First-principles data

We ran SevenNet-l3i5 (machine-learned potential) on AlInO3 [R3, no. 146] and found that its formation energy per atom is -2.18 eV/atom.

When HfO8V2Zr [C222, no. 21] is calculated with PBEsol (remark: doubtful), the D(E) averaged from about 0.4 eV below to about 0.4 eV above EF is 0.439 states/eV per atom and the near-EF spin polarization is 95.73 %.

We ran HSEsol on MgZnO2 [P-4m2] and found that its calculated energy band gap is 3.58 eV. Measurements on MgZnO2 (alloy, P63mc) find a band gap of 4.5 eV (film).

When VWO5 [Pmm2] (+4.5% biaxial strain in the (001) plane) is calculated with r2SCAN, the magnetic moment per atom is 0.12 μB per atom.

We ran PBEsol on AlB4N5 [R3m, no. 160] (+2% equibiaxial strain in (10-10), other strain components zero) and found that its calculated energy band gap is 2.44 eV.

When AlGaO3 [R3m, no. 160] ((11-20)-plane biaxial strain: +1.6%) is calculated with PBE, the calculated smallest valence-to-conduction band gap at the same k-point is 2.669 eV. Measurements on AlGaO3 (alloy, R-3c) find a band gap of 6.45 eV (film, XPS energy-loss onset).

We ran PBEsol on CdZn2S3 [P3m1] and found that its a-axis lattice constant is 3.883 Å, its lattice parameter c is 19.29 Å, its density is 4.474 g cm⁻³, its avg. NN distance rNN is 2.349 Å, its shortest center-to-vertex distance in the S coordination polyhedron is 2.308 Å and its maximum first-shell bond length around sulfur is 2.509 Å.

We ran MACE-MPA-0 (machine-learned potential) on AlGaO6Sc2 [Cm, no. 8] (at a pressure of 4 GPa) and found that its volume per atom is 11.0 Å3/atom.

We ran PET-OMAD-S (machine-learned potential) on orthorhombic Br3CsPb ((001)-plane biaxial strain: -1.2%) and found that its total energy per atom referenced to zero strain is 0.909 meV atom⁻¹ and its mean in-plane stress (negative in compression) is -0.338 GPa.

When Ba3Hf2O9Sn [Cmmm, no. 65] (at a pressure of 10 GPa) is calculated with LDA, the effective mass of electrons is 0.66 m0.

When orthorhombic GeN2Zn [Pna21, no. 33] ((001)-plane biaxial strain: +1.5%) is calculated with HSE06@PBE, the calculated energy band gap is 3.13 eV. Experiment gives unstrained GeN2Zn (Pna21) a band gap of 3.42 eV (powder).

When cubic GaSb (+2% uniaxial strain parallel to [110]) is calculated with MACE-MPA-0 (machine-learned potential), the frequency of the lowest Γ-point optical mode (negative values denote imaginary frequencies) is 195.7 cm-1.

We ran GFN1-xTB (tight binding) on GaB5N6 [P-62m] (remark: doubtful: it relaxed to a cell whose proportions differ from the given one's by over 8%) and found that its volume per atom is 10.6 Å3/atom.

We ran r2SCAN on Au2CuInSn4 [P2/m, no. 10] (+1.5% uniaxial strain parallel to [100]) and found that its D(E) averaged from about 0.2 eV below to about 0.2 eV above EF is 0.405 states/eV per atom, its total energy per atom referenced to zero strain is 0.892 meV atom⁻¹ and its applied uniaxial stress (σ > 0 for tension) is 0.855 GPa.

When NaLaTi2O6 [P4/mmm] (+1.6% uniaxial strain along [110]) is calculated with PBEsol, the a-axis lattice constant is 3.874 Å, the lattice parameter c is 7.760 Å, the density is 5.043 g cm⁻³, the avg. NN distance rNN is 2.078 Å, the shortest center-to-vertex distance in the Na coordination polyhedron is 2.712 Å and the maximum first-shell bond length around sodium is 2.843 Å.

We ran PBE on zincblende NV (remark: doubtful) and found that its formation energy per atom is -0.88 eV/atom. Measurements on NV (Fm-3m) find a formation enthalpy of -217.1 kJ/mol (combustion calorimetry).

We ran PBEsol on BaFe2PbO6 [P4/mmm] and found that its magnetic moment per atom is 0.72 μB per atom.

When In4Se3S [P3m1] is calculated with HSE06@PBE, the calculated energy band gap is 0.99 eV.

When Mo3NbS7Se [Pm, no. 6] ((001)-plane biaxial strain: +1.5%) is calculated with rev-vdW-DF2, the D(E) averaged from about 0.4 eV below to about 0.4 eV above EF is 0.302 states/eV per atom, the total energy per atom referenced to zero strain is 5.849 meV atom⁻¹ and the mean in-plane stress (negative in compression) is 3.607 GPa.

We ran vdW-DF-C09 on F2GeNi2O4 [Pnma, no. 62] (remark: doubtful: it includes the strain energy of another functional's geometry) and found that its formation energy per atom is -1.37 eV/atom.

We ran LDA on GeN4Si2 [Pm, no. 6] (+2% uniaxial strain parallel to [010]) and found that its volume per atom is 11.1 Å3/atom.

We ran SCAN on AlBN2 [P3m1, no. 156] ((0001)-plane biaxial strain: -2.4%) and found that its volume per atom is 7.9 Å3/atom.

When half-Heusler FeSbTa [F-43m, no. 216] ((001)-plane biaxial strain: +0.5%) is calculated with PBEsol, the hole effective mass (harmonic mean over directions) is 0.952 m0, the total energy per atom referenced to zero strain is 1.003 meV atom⁻¹ and the mean in-plane stress (negative in compression) is 1.954 GPa.

When Hg3Bi2S2Cl8 [C2/m] is calculated with r²SCAN+rVV10, the formation energy per atom is -0.93 eV/atom.